hybrid DFT (HSE06) predicts that TlGa$_3$O$_6$ (Pna2$_1$) has a calculated band gap of 2.69 eV.
r2SCAN+rVV10 gives BaPdC$_8$ (Pmm2) a calculated band gap of 0.00 eV.
hybrid DFT (HSE06) predicts that Cd2ZnSe3 (Cc) has a calculated band gap of 1.69 eV. Experimentally, Cd2ZnSe3 (alloy, P63mc) has a band gap of 1.99 eV (295 K, photoluminescence).
hybrid DFT (HSE06) predicts that Cd$_2$O(O$_2$) (R$\bar{3}$m) has a calculated band gap of 0.89 eV.
DFT (r2SCAN) predicts that Al13O20 (C2/m) has a calculated band gap of 0.00 eV.
hybrid DFT (HSE06) predicts that K4Sn2GeSi (I-4) has a calculated band gap of 1.38 eV.
hybrid DFT (HSE06) predicts that KXe34F (P-6m2) has a calculated band gap of 1.66 eV.
hybrid DFT (HSE06) predicts that Bi$_3$Sb$_2$Br$_{15}$ (Cmc2$_1$) has a calculated band gap of 2.95 eV.
HSEsol predicts that Ga$_2$Al$_7$As$_9$ (P6$_3$cm) has a calculated band gap of 2.17 eV.
hybrid DFT (HSE06) predicts that MgAlSbTe (Pca21) has a calculated band gap of 2.47 eV.
r2SCANh gives Ag15InSn7TcSe8S16 (P1) a calculated band gap of 0.99 eV.
hybrid DFT (HSE06) predicts that KBaMgMn$_2$As$_3$ (P4/nmm) has a calculated band gap of 1.35 eV.